TiPb3O6 in Cmc2_1, orthorhombic / r²SCAN+rVV10 / formation energy -1.76 eV per atom
Chevrel-phase Mo6TmS8 / r2SCAN / formation energy -1.05 eV per atom
PtNiMgO4 in Imma, orthorhombic / r²SCAN+U / formation energy -1.55 eV per atom
Al2CuO4 in I4_1/amd, tetragonal / r2SCAN / formation energy -2.52 eV per atom; vs measured: Al2CuO4 (Fd-3m): formation enthalpy = -1824 kJ/mol (powder, DSC of the reaction with CO)
rocksalt CaSe in Fm-3m, cubic / r²SCAN+rVV10 / formation energy -2.34 eV per atom; vs measured: formation enthalpy = -368.2 kJ/mol (B1, 298.15 K)
Sn3Bi2Te6 in R-3m, rhombohedral / r²SCAN+rVV10 / formation energy -0.28 eV per atom
Ag2La2O2TeSe in P4mm, tetragonal / r2SCAN / formation energy -2.16 eV per atom
SrCoP2O7 in P21/c / r²SCAN+U / formation energy -2.64 eV per atom
Ba2HoB2O6Cl in P2_1/m, monoclinic / r2SCAN / formation energy -3.21 eV per atom
Al3Fe2Si in Fd-3m, cubic / r2SCAN / formation energy -0.26 eV per atom
Zr5K4O12 in P-3m1, trigonal / r2SCAN / formation energy -3.19 eV per atom
ZrPbO4 in I4_1/a, tetragonal / r2SCAN / formation energy -2.31 eV per atom
Nb3YS6 in P6_3/mcm, hexagonal / r2SCAN / formation energy -1.64 eV per atom
β-CuSe / r2SCAN / formation energy -0.18 eV per atom; vs measured: formation enthalpy = -36.8 kJ/mol (β, 298 K)
NiBaTeO6 in P312, trigonal / r²SCAN+U / formation energy -1.64 eV per atom
InAgS2 in R-3m, rhombohedral / r2SCAN / formation energy -0.53 eV per atom
ordered ZnSe0.2S0.8 in P3m1, trigonal / r2SCAN / formation energy -0.94 eV per atom
Al2Ca2SiO7 in P2_1, monoclinic / r2SCAN / formation energy -3.32 eV per atom; vs measured: Al2Ca2SiO7 (gehlenite, P-421m): formation enthalpy = -4007.6 kJ/mol, or -3.4613 eV/atom (single crystal, Al/Si disordered)
Ga4Ni3 in Ia-3d, cubic / r2SCAN / formation energy -0.41 eV per atom
BeHgTe2 in Pna2_1, orthorhombic / r²SCAN+rVV10 / formation energy -0.30 eV per atom
ordered AgTe0.5S0.5 in Cmc2_1, orthorhombic / r²SCAN+rVV10 / formation energy -0.01 eV per atom
RhLaTeO6 in P-31c, trigonal / r2SCAN / formation energy -1.91 eV per atom
Ir2Ba3O9 in R-3c, rhombohedral / r2SCAN / formation energy -1.91 eV per atom
BaMnC2O6 in R-3, rhombohedral / r²SCAN+U / formation energy -2.18 eV per atom
RbNaTiO3 in C2/c / r2SCAN / formation energy -2.67 eV per atom
V2BaO2F8 in P-1, triclinic / r²SCAN+rVV10 / formation energy -3.31 eV per atom
Al3LaSrO7 in Cmm2, orthorhombic / r2SCAN / formation energy -3.44 eV per atom
Nb4BaO11 in P6_322, hexagonal / r2SCAN / formation energy -3.00 eV per atom
Ti3Cr2Ca3O12 in Ia-3d, cubic / r²SCAN+U / formation energy -3.16 eV per atom
Y2GeO5 in Pnma / r2SCAN / formation energy -3.17 eV per atom
AgAs2F12 in P-1, triclinic / r²SCAN+rVV10 / formation energy -2.11 eV per atom
MgHgSi2As4 in I-4 / r2SCAN / formation energy -0.24 eV per atom